Simulation summary

- PdPtNi3 (Pm): MACE-MPA-0 (machine-learned potential) average volume per atom 13 A^3/atom
- ScNi2Al2 (P4/nmm): PBEsol average volume per atom 15 A^3/atom
- BeAg2Cl4 (I-42m): M06-SX (remark: doubtful: it relaxed to a cell whose proportions differ from the given one's by over 8%) average volume per atom 25 A^3/atom
- K2SrZn2Se4 (C2/m): r2SCAN average volume per atom 29 A^3/atom
- ErAuSn (P63mc): SevenNet-0 (machine-learned potential) average volume per atom 24 A^3/atom [experimental value: ErAuSn (F-43m): volume = 24.02 Å³/atom (diffraction)]
- Heusler Co2FeGe (Fm-3m): PBEsol average volume per atom 11 A^3/atom
- Fe2Co3Ga (C2/m): MACE-MPA-0 (machine-learned potential) average volume per atom 12 A^3/atom
- Zn3CdHg6S4Te6 (Pm): PBEsol average volume per atom 29 A^3/atom
- rock salt GdBi: CHGNet 0.3.0 (machine-learned potential) average volume per atom 33 A^3/atom
- Ga6Al4AsN3P6 (C2): PET-OMAD-S (machine-learned potential) average volume per atom 17 A^3/atom
- Sc2ZrN2 (R-3m): PBEsol average volume per atom 14 A^3/atom
- Mg6Pd2AlGa (Pmm2): PET-MAD-S 1.6 (machine-learned potential) average volume per atom 19 A^3/atom
- TiSb2P2 (Amm2): rMS-RPBEl average volume per atom 22 A^3/atom
- CuMnGaSe3 (P1): PBEsol average volume per atom 22 A^3/atom
- IrRh2CoAl4 (R-3m): PBEsol average volume per atom 13 A^3/atom
- CePdCd (P-62m): PBEsol average volume per atom 22 A^3/atom